| Formula | Symmetry | System | Method | Volume [Å³ per atom] | lab value |
|---|---|---|---|---|---|
| HfSi4VW2 | Pmm2 | - | r2SCAN | 15.1 | - |
| ceria (CeO2) | - | under 16 GPa pressure | optB88-vdW | 12.6 | CeO2 (Fm-3m) at ambient pressure: volume = 13.18 Å³/atom (298 K, diffraction) |